Computed values

With r²SCAN, we obtain for tetragonal LiMgMn2GeAs (space group P4mm) a bulk modulus of 56 GPa.
Calculations on ScAl2MoO6 (space group R-3m) with r²SCAN+U yield a bulk modulus of 213 GPa.
Calculations on rhombohedral Li2HfTiIr2GeSi (space group R3m) with r²SCAN yield a bulk modulus of 173 GPa.
Calculations on cubic Ag3Sn5P6 (space group I-43m) with r²SCAN yield a bulk modulus of 59 GPa.
With r²SCAN+rVV10, we obtain for triclinic RhTa13O34 (space group P-1) a bulk modulus of 149 GPa.
With r²SCAN, we obtain for orthorhombic Al20Si4P15 (space group Pmma) a bulk modulus of 85 GPa.
Calculations on Sc3NbN4 (space group Pm-3m) with GGA-PBEsol yield a bulk modulus of 248 GPa.
Calculations on trigonal Sb2Te2Se (space group P-3m1) with r²SCAN+rVV10 yield a bulk modulus of 31 GPa. In the lab, Sb2Te2Se (R-3m) shows a bulk modulus of 44 GPa (powder, high-pressure X-ray diffraction).